DFT results

ZrScN in P-6m2, no. 187 by PBEsol → atomic volume 15 Å3/atom
ordered GaP0.75As0.25 in P3m1, no. 156 by r²SCAN → atomic volume 21 Å3/atom
Sr2As in I4/mmm, no. 139 by SCAN+rVV10 → atomic volume 32 Å3/atom
BaSi2 in P63/mmc by LDA → atomic volume 24 Å3/atom [measured: BaSi2 (P-3m1): volume = 25.20 Å³/atom (diffraction)]
Cu2InYO4 in R-3m, no. 166, 2 + 2 superlattice by PBEsol → atomic volume 14 Å3/atom
AlIn2As2Sb in Imm2, no. 44 by rVV10 → atomic volume 30 Å3/atom
Sn4HfS4Se6 in P3m1 by r²SCAN+D3(BJ) → atomic volume 25 Å3/atom
BaNiO3 (barium nickel trioxide) in Pm-3m, no. 221 by PBEsol → atomic volume 12 Å3/atom [measured: BaNiO3 (P63mc): volume = 13.20 Å³/atom (diffraction)]